Computed values

- InIrMgO8TeZn [P21, #4]: HSE06 calculated band gap 2.19 eV
- vanadium tungsten oxide V2W3O12 [Cmm2, #35]: r2SCAN (remark: the magnetic order is undecided) largest atomic moment 1.59 μB, magnetisation 0.00 T, size of the spin polarisation at Fermi level 0.00 %, lead of parallel spins over the best other order -2 meV per magnetic atom
- nickel molybdenum oxide NiMoO4 [Cmcm, #63]: r2SCAN+U+rVV10 bulk modulus 79 GPa
- sodium lithium arsenide Na2Li7As3 [P-3m1, #164]: HSE06 calculated least direct gap 2.62 eV, calculated band gap with spin-orbit coupling 1.65 eV
- bismuth phosphide BiP9 [P21, #4], (010) surface: r2SCAN surface energy 0.04 J/m²
- tantalum nitride Ta2N [P-31m, #162], (11-21) surface: r2SCAN surface energy 2.44 J/m²
- CNZr4 [I41md, #109]: r2SCAN volume 16.7 Å³ per atom
- yttrium aluminum telluride YAl3Te6 [P-31c, #163], (21-31) surface: r2SCAN+rVV10 surface energy 0.38 J/m²
- Ru3Si [P4/mmm], (102) surface: r2SCAN work function 5.12 eV
- HO3V [P-1, #2]: r2SCAN+U+rVV10 formation energy -1.86 eV per atom
- AlSi2O5F [P-1]: r2SCAN+rVV10 density 2.96 g/cm³, energy above competing phases 28 meV/atom, cohesive energy 6.39 eV/atom
- SrCu [P63/mmc]: r2SCAN density 4.02 g/cm³, cohesive energy 2.92 eV/atom, states at Fermi level 0.506 per eV per atom
- gold scandium oxide AuScO2 [P63/mmc, #194]: r2SCAN density 8.24 g/cm³, energy above competing phases 17 meV/atom, cohesive energy 5.71 eV/atom
- AlBeN4PZn [P21/c, #14]: r2SCAN electronic permittivity by r2SCAN 4.54
- BiH3O6Zn2 [P21/m, #11]: r2SCAN electronic permittivity by r2SCAN 3.95
- Ho-Ir compound Ho6Ir5 [Immm, #71]: r2SCAN density 14.06 g/cm³, energy above competing phases 12 meV/atom, states at Fermi level 0.38 per eV per atom
- Mg4PoSe3 [P-6m2]: r2SCAN shear modulus 30 GPa, Young's modulus 76 GPa
- LaWN3 [R3c]: HSE06 calculated least direct gap 2.22 eV; vs experiment: smallest direct gap 2.2 eV (powder)
- titanium iridium oxide Ti2IrO6 [P42/mnm, #136]: r2SCAN density 6.71 g/cm³, energy above competing phases 84 meV/atom, cohesive energy 6.18 eV/atom, states at Fermi level 0.24 per eV per atom
- copper manganese tantalum oxide Cu3Mn2Ta2O12 [Pn-3, #201], (100) surface: r2SCAN+U ionization energy 6.34 eV
- B2Cd2CoF14 [P-3, #147]: r2SCAN+rVV10 volume 11.8 Å³ per atom
- Th-Ni-Zn compound Th2Ni11Zn6 [R-3m, #166], (12-32) surface, non-spin-polarized: r2SCAN surface energy 1.72 J/m²
- nickel hafnium tungsten oxide NiHfW3O12 [Pna21, #33]: HSE06 volume 18.0 Å³ per atom
- holmium nickel germanide Ho3Ni6Ge2 [Im-3m, #229]: r2SCAN formation energy -0.61 eV per atom
- Al2BaF2Mg3O10Si2 [P-1, #2]: r2SCAN mean surface energy of the equilibrium shape 0.94 J/m², share of the equilibrium shape on its main form of face 48 %, flatness of the equilibrium shape 2.17, elongation of the equilibrium shape 1.01, sphericity of the equilibrium shape 0.78, formation energy of a 5 nm particle -3.235 eV per atom
- ytterbium scandium oxide YbSc4O6 [Cmcm, #63]: PBEsol formation energy -3.31 eV per atom
- Rb2In4Se7 [P31c]: HSE06 calculated least direct gap 1.74 eV
- β-As2Te3 [R-3m, #166]: r2SCAN+D4 density 6.20 g/cm³, energy above competing phases 19 meV/atom; vs experiment: As2Te3 (monoclinic, C2/m): density 6 g/cm³ (single crystal, 293 K)
- nickel oxide Ni2O3 [R-3, #148]: r2SCAN formation energy -1.09 eV per atom; vs experiment: Ni2O3 (phase not stated): formation enthalpy -489.5 kJ/mol
- Ga2O8SbTa [Pc, #7]: r2SCAN magnetic moment 0.00 μB per atom
- scandium molybdenum oxide ScMoO5 [C2/c, #15]: r2SCAN+U calculated least direct gap 1.50 eV
- scandium nickel platinum silicide Sc6Ni13Pt3Si7 [R3m, #160]: r2SCAN volume 13.1 Å³ per atom